First-principles data

hexagonal BaPdP [P-6m2]; AM05; computed band gap 0.0 eV
tetragonal Ti2Ni [I4/mcm], cell parameters taken from Hf2Ni; HSE12s; computed band gap 0.0 eV
monoclinic InAlO3 [C2/m]; HSE06+D3(BJ); computed band gap 3.7 eV
tetragonal CaSr3S4 [P4/mmm]; HSE06; computed band gap 3.4 eV
hexagonal WTaSi2 [P-6m2]; HSE06; computed band gap 0.0 eV
monoclinic SrInSn4 [C2/m]; r2SCAN; computed band gap 0.0 eV
anatase (TiO2), under biaxial strain of -1.6% in the (001) plane; MS2; computed band gap 2.7 eV [experimental value: unstrained TiO2 (anatase, I41/amd): band gap 3.29 eV (powder, 300 K, UV-VIS-NIR reflection spectroscopy)]
Zr3Ag3Cu2 [P-62m]; HSEsol; computed band gap 0.0 eV
TeBr3 [Cm], at 1 GPa; HSE06+D3; computed band gap 2.9 eV
trigonal RuOF [P3m1]; r²SCAN-L (remark: doubtful: the gap is so narrow that the bands may be crossed or inverted); computed band gap 0.1 eV
orthorhombic AlVO4 [Cmcm]; HSE06; computed band gap 4.7 eV
Ga4BP4Sb [R3m], at 12 GPa; r2SCAN; computed band gap 0.0 eV